Computed values

| Compound | Symmetry | System | Functional | Remark | Result | experiment |
|---|---|---|---|---|---|---|
| tr6-CaSi₂ | - | titanium-for-calcium substitution, 1 out of 8 | GGA-PBEsol | - | lattice parameter along the a axis 3.826 angstrom; lattice parameter c 29.12 angstrom; average nearest-neighbor distance at the 7-coordinate dopant site 2.822 angstrom; volumetric strain based on volume per atom -3.719 % | - |
| Ba₂ZrSnO₆ | No. 123 | neutral barium interstitial, 30 atoms per supercell, pure elements as reference | GGA-PBEsol | doubtful: it includes the strain energy of another functional's geometry | formation energy 8.04 eV | - |
| kesterite Cu2ZnSnSe4 | I-4 | Al substituting for Sn, 1 in 4 | optB88-vdW | doubtful: it includes the strain energy of another functional's geometry | substitution energy -1.38 eV | - |
| FeCoB(010) slab | No. 57 | 10.1 Å thick film | GGA-PBE | - | surface formation energy 3.13 J/m^2 | - |
| SiSn | No. 160 | neutral tin vacancy (next to 1 Si and 3 Sn), supercell size: 32 atoms | GGA-PBE | - | average outward displacement of the defect's nearest neighbors -0.475 angstrom; maximum displacement of a host atom from its unrelaxed position 0.616 angstrom | - |
| MgCdZn₃O₅ | No. 8 | - | mBJ | - | conduction-band effective mass 0.36 mₑ | - |
| TiTaC₂ | No. 166 | boron-for-carbon substitution, 1 out of 14 | GGA-PBEsol | - | substitution energy 0.50 eV | - |
| In₅AlAs₆ | No. 1 | - | r2SCAN meta-GGA | - | lattice parameter along the a axis 4.266 angstrom; lattice parameter b 7.394 angstrom; lattice parameter c 11.28 angstrom | - |
| PdPt3S4 | Fmmm | - | r2SCAN meta-GGA | - | Pd–neighbour distance averaged over the 4 closest atoms 2.333 angstrom | - |
| YCl | No. 166 | two-dimensional (2D) nanosheet, 2L | rev-vdW-DF2 | - | work function Φ 4.97 eV | - |
| Fe2CoNi | Pmmm | - | GGA-PBE | - | V/N 11.3 Å3/atom | - |
| NbAs₂(100) slab | No. 12 | 8.2 Å thick film | GGA-PBEsol | - | calculated E_gap 0.00 eV | bulk NbAs2 (C2/m): band gap 0 eV (a metal, no gap) |
| CdSnO2 | Cm | - | GGA-PBEsol | - | lattice parameter along the a axis 14.68 angstrom; lattice parameter b 5.536 angstrom; lattice parameter c 5.509 angstrom; density ρ 5.948 g cm⁻³; mean NN distance 2.130 angstrom; ∠(a, c) of the conventional cell 100.2 degrees | - |
| ZrSnSe₄ | No. 10 | two-dimensional (2D) nanosheet, 2L | LDA (VWN) | - | DOS within ~0.2 eV of EF 0.252 states/eV per atom | - |
| β-Ge₃N₄(0001) slab | No. 176 | 4.6 Å thick film | revPBE+D3(BJ) | - | E_vac − E_CBM 5.35 eV | - |
| BeCdSn₂P₄(100) slab | No. 82 | 14.2 Å thick film | GGA-PBE | - | E_vac − E_CBM 4.59 eV | - |
| Au2InSnBi2 | R3m | (11-20) surface, 9.4 Å film | GGA-PBEsol | - | mean NN distance 2.864 angstrom; slab thickness between the outermost nuclei 7.364 angstrom; shortest interatomic contact 2.768 angstrom | - |
| Cu₂InScO₄(112̄0) slab | No. 164 | 4.9 Å thick film | r2SCAN meta-GGA | - | surface formation energy 1.19 J/m^2 | - |
| IrRhZnGe(110) slab | No. 216 | 4.3 Å thick film | GGA-PBE | - | work function Φ 4.76 eV | - |
| Al₃NPAs(112̄0) slab | No. 156 | 5.5 Å thick film | HSEsol | - | calculated lowest direct bandgap 1.430 eV | - |
| TiO₂(010) slab | No. 62 | 5.7 Å thick film | HSE06 hybrid DFT | - | E_vac − E_CBM 3.95 eV | TiO2 (phase not stated): electron affinity 3.9 eV |
| CuInSSe(112̄0) slab | No. 160 | 6.0 Å thick film | PET-MAD-S 1.6 (machine-learned potential) | - | surface formation energy 0.43 J/m^2 | - |
| TaNbN | P3m1 | - | SCAN | - | DOS within ~0.4 eV of EF 0.416 states/eV per atom | - |
| InGaAsSb(100) slab | No. 25 | 19.7 Å thick film | DFT-LDA | - | valence band maximum below the vacuum level 4.76 eV | - |